Calculated properties

Compound & Space group & Case & experimental value & Theory & Average volume per atom [Å^3/atom] \\
\hline
ordered W₀.₇₅Mo₀.₂₅SSe & Cm & +1.6% isotropic strain within the (100) plane & - & PBE+D3(BJ) & 19.2 \\
Ge1 N4 Si2 & Cc & - & - & GFN1-xTB (tight binding) & 10.9 \\
WFeCo2P2 & Pmc21 & -3% biaxial strain in the (001) plane & - & MACE-MPA-0 (machine-learned potential) & 11.0 \\
C2 V1 W1 & Pmm2 & - & - & MACE-MPA-0 (machine-learned potential) & 9.8 \\
EuAg8P4 & I4/m & - & - & PBE+U & 19.7 \\
SiGe5N8 & I-4 & +2% biaxial strain in the (001) plane & - & PET-OMAD-S (machine-learned potential) & 11.2 \\
ferroelectric LiTaO3 & R3c & +1.2% biaxial strain in the (11-20) plane & unstrained LiTaO3 (R3c): volume 10.57 Å³/atom (293 K, diffraction) & DFT-LDA & 10.4 \\
Al2 Cu1 Rh1 & Fm3̄m & - & - & MACE-MPA-0 (machine-learned potential) & 13.3 \\
Dy1 Nd4 Ni6 Pb11 & Cmmm & - & - & DFT (PBE) & 24.0 \\
O8 Pb1 Si1 Ti2 & P3m1 & - & - & DFT (PBEsol) & 24.2 \\
O9 Te2 V2 & Fdd2 & +3% isotropic strain within the (001) plane & unstrained O9 Te2 V2 (Fdd2): volume 13.21 Å³/atom (diffraction) & PET-OMat-S (machine-learned potential) & 14.7 \\
Co2 Fe3 & Fmmm & -1% isotropic strain within the (100) plane & - & MACE-MPA-0 (machine-learned potential) & 11.6 \\
O8 Si3 Ti1 & I4̄2d & I4̄ ordering & - & r2SCAN+D3(BJ)-ATM & 18.3 \\
B5 In1 N6 & P6̄2m & at p = 4 GPa & - & GFN1-xTB (tight binding) & 9.4 \\
B3 Co4 & C2/c & - & - & DFT (PBE) & 8.3 \\
Ag1 I5 Li4 & R3̄m & - & - & PET-MAD-S 1.6 (machine-learned potential) & 27.3 \\